When Ge$_{4}$Si$_{5}$C$_{5}$ [Cm] (-3.6% axial strain along [100] at fixed cross-section) is calculated with GFN1-xTB (tight binding), the density of states within about 0.4 eV of the Fermi energy is 0.114 states/eV per atom, the strain energy is 14.08 meV atom⁻¹ and the axial stress under uniaxial loading (tensile positive) is -5.884 GPa.
Measurements on unstrained Cs2SnCl6 (Fm-3m) find a volume of 30.78 Å³/atom (diffraction). We ran PET-OMAD-S (machine-learned potential) on vacancy-ordered double perovskite cesium hexachlorostannate(IV) (ε$_{biax}$ = -3% in the (110) plane) and found that its volume is 29.7 Å^3/atom.
We ran DFT (PBEsol) on Ge$_{3}$Si$_{3}$N$_{8}$ [P$\bar{6}$] and found that its static ε$_{r}$ is 9.2.
When TiMoRu$_{2}$ [P4/mmm] is calculated with DFT (PBEsol), the D$_{calc}$ is 10.08 g/cm³, the ⟨d$_{NN}$⟩ is 2.618 angstrom, the unit-cell edge length a is 2.954 angstrom, the unit-cell parameter c is 6.534 angstrom and the mean Mo-site bond distance (CN = 14) is 2.866 angstrom.
We ran HSE06@PBE on Ge$_{2}$Si [P3m1] (+0.75% uniaxial strain parallel to [11$\bar{2}$0]) and found that its computed E$_{g}$ (direct) is 1.048 eV.
When PtNiSi$_{2}$ [Pmn2$_{1}$] (ε$_{biax}$ = +0.8% in the (100) plane) is calculated with SevenNet-l3i5 (machine-learned potential), the volume is 13.9 Å^3/atom.
We ran PET-OMat-S (machine-learned potential) on SnPb$_{3}$ [P3m1] (at 1 gigapascals) and found that its volume is 40.3 Å^3/atom.
When Al (Fm-3m) is measured, the volume is 16.60 Å³/atom (diffraction). We ran optB88-vdW on Al [Fm-3m] (started as R-3m) and found that its volume is 16.6 Å^3/atom.